Li2TlAlSe4 (space group I-4) / PBEsol (remark: without LO-TO splitting) / top zone-centre optical mode: 365 cm^-1
rhombohedral Al5As2P3 (space group R3m) / PET-OMat-S (machine-learned potential) (remark: without LO-TO splitting) / top zone-centre optical mode: 449 cm^-1
B19 WIr (space group Pmma), (100) plane strained biaxially by -1.5% / HSE06 (remark: without LO-TO splitting) / top zone-centre optical mode: 204 cm^-1
tetragonal SrPbP (space group P4/nmm) / PBEsol (remark: without LO-TO splitting) / top zone-centre optical mode: 318 cm^-1
trigonal Pt3Se4Te2 (space group P3m1), at 2 GPa / r2SCAN+D3(BJ) (remark: without LO-TO splitting) / top zone-centre optical mode: 219 cm^-1
hexagonal BaZnGe (space group P6_3/mmc), using the CaZnGe cell parameters / HSE06 (remark: without LO-TO splitting) / top zone-centre optical mode: 249 cm^-1
orthorhombic K3H2F (space group Immm), at 1.5 GPa / PBEsol (remark: without LO-TO splitting) / top zone-centre optical mode: 741 cm^-1
orthorhombic CsBi2F7 (space group Cmmm), at 7.5 GPa / r2SCAN+D3(BJ)-ATM (remark: without LO-TO splitting) / top zone-centre optical mode: 524 cm^-1
Mg4SSeTe2 (space group P3m1) / r2SCAN (remark: without LO-TO splitting) / top zone-centre optical mode: 369 cm^-1
trigonal Ti3S2Te4 (space group P3m1), at 2 GPa / rVV10 (remark: without LO-TO splitting) / top zone-centre optical mode: 323 cm^-1
trigonal MgHgZnS3 (space group P3m1) / PET-OMAD-S+D3(BJ) (machine-learned potential) (remark: without LO-TO splitting) / top zone-centre optical mode: 378 cm^-1
ZrIn3 (space group I4/mmm), +2.4% biaxial strain in the (001) plane / HSE06 (remark: without LO-TO splitting) / top zone-centre optical mode: 164 cm^-1
Ca4ZnO5 (space group I4) / r2SCAN (remark: without LO-TO splitting) / top zone-centre optical mode: 453 cm^-1
tetragonal LiY2AuO2Te2 (space group P-4m2), uniaxial strain ε = +0.8% along [100] / PET-OMat-S (machine-learned potential) (remark: without LO-TO splitting) / top zone-centre optical mode: 457 cm^-1
cubic BaMoO3, (001) plane strained biaxially by +3.6% / r2SCAN (remark: without LO-TO splitting) / top zone-centre optical mode: 577 cm^-1
monoclinic SrPdO3 (space group C2/m), (010) plane strained biaxially by -1% / r2SCAN (remark: without LO-TO splitting) / top zone-centre optical mode: 624 cm^-1
orthorhombic Sc4Se3SCl4 (space group Fmm2) / rVV10 (remark: without LO-TO splitting) / top zone-centre optical mode: 312 cm^-1
In2Al3P4Sb (space group R3m), +2% biaxial strain in the (11-20) plane, other dimensions held / PBEsol (remark: without LO-TO splitting) / top zone-centre optical mode: 418 cm^-1
cubic Zn3Y (space group Pm-3m) / r2SCAN (remark: without LO-TO splitting) / top zone-centre optical mode: 192 cm^-1
orthorhombic MgCd5Te6 (space group C222), +4.5% [010]/[001] shear strain / r2SCAN (remark: without LO-TO splitting) / top zone-centre optical mode: 249 cm^-1
rhombohedral PbSnTe2 (space group R3m), +2.4% axial strain along [1-100] at fixed cross-section / HISS (remark: without LO-TO splitting) / top zone-centre optical mode: 143 cm^-1; vs expt.: unstrained Pb0.5Sn0.5Te (alloy, cubic rocksalt, Fm-3m): highest zone-centre phonon = 29.04 cm⁻¹ (5 K, inelastic neutron scattering)
tetragonal Ti2Co (space group I4/mcm) / BEEF-vdW (remark: without LO-TO splitting) / top zone-centre optical mode: 285 cm^-1
rhombohedral BeCdZn2S4 (space group R3m) / r2SCAN (remark: without LO-TO splitting) / top zone-centre optical mode: 602 cm^-1
tetragonal AuCl (space group I4_1/amd), (001) plane strained biaxially by +1.5% / PBEsol (remark: without LO-TO splitting) / top zone-centre optical mode: 337 cm^-1
orthorhombic Mn2RhB2 (space group Cmmm), +4.5% [010]/[001] shear strain / SevenNet-0 (machine-learned potential) (remark: without LO-TO splitting) / top zone-centre optical mode: 613 cm^-1
rhombohedral LaBiAl2O6 (space group R3) / PBEsol (remark: without LO-TO splitting) / top zone-centre optical mode: 735 cm^-1
monoclinic ScSb2Se2S2Br (space group C2/m), uniaxial strain ε = +2% along [010] / LDA (remark: without LO-TO splitting) / top zone-centre optical mode: 286 cm^-1
rocksaline MgMoN2, at 3 GPa / PET-OMAD-S (machine-learned potential) (remark: without LO-TO splitting) / top zone-centre optical mode: 804 cm^-1
orthorhombic As2S3 (space group Pnma) / r2SCAN+D3(BJ) (remark: without LO-TO splitting) / top zone-centre optical mode: 403 cm^-1
SnPb3Se3Te (space group R3m) / HSE06 (remark: without LO-TO splitting) / top zone-centre optical mode: 159 cm^-1
tetragonal Zn4O3S (space group I-42m), at 12 GPa / PBEsol (remark: without LO-TO splitting) / top zone-centre optical mode: 559 cm^-1
monoclinic PtNbSe4 (space group P2/m) / HSE06+D3(BJ) (remark: without LO-TO splitting) / top zone-centre optical mode: 268 cm^-1